Formula; Symmetry; Case; Functional; Remark; Result; measured
B13C2; R-3m; -; PBEsol; -; N(E) within ~0.4 eV of EF 0.220 states/eV per atom; -
alpha-NbPd₃; -; substitutional Ge on the Pd site (site 1 of 2), 3.7% Ge; r²SCAN; -; N(E) within ~0.4 eV of EF 0.475 states/eV per atom; -
ZrBi; P2₁3; neutral N interstitial, 32-atom cell; HSEsol; -; N(E) within ~0.4 eV of EF 0.376 states/eV per atom; -
SrCoRuGe2; I-4m2; -; r2SCAN+rVV10; -; N(E) within ~0.4 eV of EF 0.496 states/eV per atom; -
Sc₆Zn₅Si; Cmmm; neutral missing Sc atom (8-fold site), 36-atom cell; HSE06; -; N(E) within ~0.4 eV of EF 0.529 states/eV per atom; -
Co₃PdNi₃; R3; -; r²SCAN; -; "N(E) within ~0.4 eV of EF 0.978 states/eV per atom; electron spin polarization in an energy window around EF -73.78 %; largest local magnetic moment (spin contribution) 2.010 μ_B"; -
beta-Hg; I4/mmm; -; HSE12s; doubtful; N(E) within ~0.4 eV of EF 0.198 states/eV per atom; -
W2N3; Cm; neutral W interstitial, 30-atom cell; HSEsol; doubtful: the average over energy may be far from the value at the Fermi level itself, and can even change the other way; N(E) within ~0.4 eV of EF 0.080 states/eV per atom; -
SrCaNiZn; R3m; -; HISS; -; N(E) within ~0.4 eV of EF 0.514 states/eV per atom; -
MgCu2-type lanthanum dialuminide; -; substitutional Sn on the Al site, 1 in 32; PBEsol; -; N(E) within ~0.4 eV of EF 0.579 states/eV per atom; -
lead dioxide (PbO₂); Pnma; substitutional Si on the Pb site, 1 in 8; r²SCAN; doubtful: the average over energy may be far from the value at the Fermi level itself, and can even change the other way; N(E) within ~0.4 eV of EF 0.284 states/eV per atom; -
HfZr5C4N2; C2/m; -; PBEsol; -; "N(E) within ~0.4 eV of EF 0.193 states/eV per atom; formation energy referenced to the P3̄m1 phases of Zr₃C₂N and Hf₃C₂N -0.961 meV/atom"; -
Ca₃LaPt₈; Cm; substitutional Sr on the Ca site (next to 4 Ca and 12 Pt), 1 in 9; r²SCAN; -; N(E) within ~0.4 eV of EF 0.566 states/eV per atom; -
Zr₂TiMo₃N₆; P312; -; GAM; -; N(E) within ~0.4 eV of EF 0.359 states/eV per atom; -
USAs; P4/nmm; -; PBEsol; -; "N(E) within ~0.4 eV of EF 1.599 states/eV per atom; electron spin polarization in an energy window around EF 69.03 %; largest local magnetic moment (spin contribution) 1.870 μ_B"; ordered moment 1.24 μB (for U, 4 K, neutron powder diffraction)
Sc2AsSe; P63/mmc; W substituting for Sc, 1 in 16; PBEsol; -; N(E) within ~0.4 eV of EF 0.391 states/eV per atom; -
La₂Rh₄AgSb₃; P4̄m2; substitutional Ba on the La site, 1 in 8; N12; -; N(E) within ~0.4 eV of EF 0.695 states/eV per atom; -
V2RhC; P63/mmc; -; LDA; -; N(E) within ~0.4 eV of EF 0.783 states/eV per atom; -
Ti₈N₄O; P4̄m2; -; HSE06; -; N(E) within ~0.4 eV of EF 0.422 states/eV per atom; -
YbCdGe; P31m; -; SG4; -; N(E) within ~0.4 eV of EF 0.167 states/eV per atom; -
hexagonal MnCoGe; P63/mmc; Fe substituting for Mn, 16.7% Fe; r²SCAN; -; "N(E) within ~0.4 eV of EF 0.492 states/eV per atom; electron spin polarization in an energy window around EF -17.33 %; total spin moment per cell 25.03 μ_B; largest local magnetic moment (spin contribution) 3.643 μ_B"; -
YPd3Au4; C2/m; -; HISS; -; N(E) within ~0.4 eV of EF 0.336 states/eV per atom; -
BaAuZnIn; R3m; -; HSE03; -; N(E) within ~0.4 eV of EF 0.593 states/eV per atom; -
Mg₇InSn₂; I4/mmm; neutral Mg antisite on the Sn site, 30-atom cell; HSE06; -; N(E) within ~0.4 eV of EF 0.258 states/eV per atom; -
Nb2Mn3Ge; P63/mmc; -; r²SCAN; -; "N(E) within ~0.4 eV of EF 0.840 states/eV per atom; electron spin polarization in an energy window around EF 4.23 %; largest local magnetic moment (spin contribution) 2.024 μ_B"; -
Mn2GeS4; Fd-3m; neutral S vacancy, 28-atom cell; LDA; -; "N(E) within ~0.4 eV of EF 0.390 states/eV per atom; electron spin polarization in an energy window around EF 37.38 %"; -
Zr5Ru; P4/mmm; neutral Zr vacancy (site 1 of 3), 24-atom cell; HSE06; doubtful: the average over energy may be far from the value at the Fermi level itself, and can even change the other way; N(E) within ~0.4 eV of EF 0.884 states/eV per atom; -
Mg₂LaAs₂; P3̄m1; substitutional Sr on the La site, 1 in 9; WC; -; N(E) within ~0.4 eV of EF 0.337 states/eV per atom; -
Fe₆CoNi₅; P4/mmm; substitutional Pt on the Co site, 1 in 4; r²SCAN; -; "N(E) within ~0.4 eV of EF 0.708 states/eV per atom; electron spin polarization in an energy window around EF -62.76 %; total spin moment per cell 87.75 μ_B; largest local magnetic moment (spin contribution) 2.999 μ_B"; -
Au4AgZn2Al; R-3m; neutral Zn-on-Ag antisite, 32-atom cell; r²SCAN; -; N(E) within ~0.4 eV of EF 0.252 states/eV per atom; -
Cr4SbSe8; R-3m; Te substituting for Se (3-fold site), 1 in 16; PBEsol; -; "N(E) within ~0.4 eV of EF 0.421 states/eV per atom; electron spin polarization in an energy window around EF 84.18 %; total spin moment per cell 22.16 μ_B; largest local magnetic moment (spin contribution) 3.068 μ_B"; -
Nb₃S₄; P6₃/m; substitutional Rh on the Nb site, 1 in 12; BEEF-vdW; -; N(E) within ~0.4 eV of EF 0.440 states/eV per atom; -